{"formula": "(110) Mg3ZnS4 surface", "sg": "No. 123", "case": "12.7 Å film", "xc": "RPBE", "calculated band gap [eV]": 1.6}
{"formula": "Sc4PdPt3Sb4", "sg": "No. 215", "xc": "r²SCAN", "calculated band gap [eV]": 0.5}
{"formula": "(110) c-BN surface", "case": "9.0 Å film", "xc": "PBE0@PBE", "calculated band gap [eV]": 4.5, "lab value": "bulk BN (zincblende, F-43m): band gap = 6.4 eV (300 K, indirect)"}
{"formula": "(110) vacancy-ordered double perovskite Cs2SnCl6 surface", "case": "7.3 Å film", "xc": "HSE06@PBE", "calculated band gap [eV]": 4.3, "lab value": "bulk Cs2SnCl6 (Fm-3m): optical gap = 4.89 eV (powder, diffuse reflectance)"}
{"formula": "diamond cubic Si", "sg": "No. 227", "xc": "HSE06@PBE", "calculated band gap [eV]": 1.1, "lab value": "band gap = 1.17 eV (diamond)"}
{"formula": "(001) rock-salt AgCl surface", "case": "5.4 Å film", "xc": "PBE0@PBE", "calculated band gap [eV]": 3.6, "lab value": "bulk AgCl (Fm-3m): band gap = 3.0 eV"}
{"formula": "KYS2", "sg": "R-3m", "case": "(11-20) surface, 8.1 Å film", "xc": "revPBE", "calculated band gap [eV]": 2.6, "lab value": "KYS2 (R-3m): optical gap = 4.01 eV (at room temperature, from photoluminescence excitation spectra, on an Eu-doped single crystal)"}
{"formula": "AlN", "case": "(10-10)-oriented film, about 8 Å thick, with In for the outermost Al", "xc": "PBEsol", "calculated band gap [eV]": 0.5}
{"formula": "CdMgSSe", "sg": "No. 160", "xc": "HSE06@PBE", "calculated band gap [eV]": 2.5}
{"formula": "(110) elpasolite Cs2KScCl6 surface", "case": "7.8 Å film", "xc": "LDA", "calculated band gap [eV]": 3.9}
{"formula": "ZrC", "sg": "No. 194", "xc": "optB86b-vdW", "calculated band gap [eV]": 0.0}
{"formula": "CaGa4O7", "sg": "No. 15", "xc": "SCAN", "calculated band gap [eV]": 3.0}
{"formula": "W4Ag", "sg": "No. 139", "xc": "PBEsol", "calculated band gap [eV]": 0.0}
{"formula": "(100) TaIrSi2 surface", "sg": "No. 31", "case": "4.1 Å film", "xc": "PBE", "calculated band gap [eV]": 0.2}
{"formula": "TiPdSi2", "sg": "Pmn21", "case": "(100) surface, 7.8 Å film", "xc": "WC", "calculated band gap [eV]": 0.0}
{"formula": "Ge2N2O", "sg": "Cmc21", "case": "(010) surface, 8.8 Å film", "xc": "PBEsol", "calculated band gap [eV]": 1.5}
{"formula": "SnS2", "sg": "No. 43", "xc": "HSE06", "calculated band gap [eV]": 3.0, "lab value": "SnS2 (P-3m1): band gap = 2.17 eV"}
{"formula": "Zr3S4Se2", "sg": "No. 12", "xc": "LDA", "calculated band gap [eV]": 0.3}
{"formula": "In2GaP3", "sg": "No. 44", "xc": "LDA", "calculated band gap [eV]": 0.8}
{"formula": "SnGeTeSe3", "case": "2D sheet", "xc": "PBEsol", "calculated band gap [eV]": 0.0}
{"formula": "(100) MgZn3S4 surface", "sg": "No. 31", "case": "9.6 Å film", "xc": "HSE06@PBE", "calculated band gap [eV]": 3.9, "lab value": "Zn0.75Mg0.25S (alloy, P63mc): band gap = 3.95 eV (film, 300 K, optical transmission)"}
{"formula": "MgGeO3", "sg": "No. 155", "xc": "GW (G0W0@PBE)", "calculated band gap [eV]": 5.3, "lab value": "MgGeO3 (Pbca): optical gap = 5.68 eV (polycrystal, 295 K, diffuse reflectance)"}
{"formula": "Bi3SbSe2Te4", "sg": "No. 8", "case": "2D sheet, 1 layer", "xc": "HSEsol", "calculated band gap [eV]": 1.4}
{"formula": "(0001) phenacite-type Ge3N4 surface", "case": "4.6 Å film", "xc": "PBEsol", "calculated band gap [eV]": 0.4}
{"formula": "In4GaAlAs6", "sg": "No. 8", "xc": "PBE", "calculated band gap [eV]": 0.0}
{"formula": "HfW", "sg": "No. 65", "xc": "PBE", "calculated band gap [eV]": 0.0}
{"formula": "MgZn3Cl8", "sg": "No. 1", "xc": "HSEsol", "calculated band gap [eV]": 5.7}
{"formula": "(11-20) In5N2P3 surface", "sg": "No. 160", "case": "5.8 Å film", "xc": "r²SCAN", "calculated band gap [eV]": 0.7}
{"formula": "ZrHf2C3", "sg": "No. 12", "xc": "LDA", "calculated band gap [eV]": 0.0}
{"formula": "AgW", "sg": "No. 221", "xc": "PBE", "calculated band gap [eV]": 0.0}
{"formula": "Tl3AsSe2S", "sg": "No. 8", "xc": "PBE0", "calculated band gap [eV]": 1.8}
{"formula": "Na2HgO2", "case": "(110)-oriented film, about 7 Å thick, with Ca for the outermost Hg", "xc": "PBE+D3(BJ)", "calculated band gap [eV]": 0.7}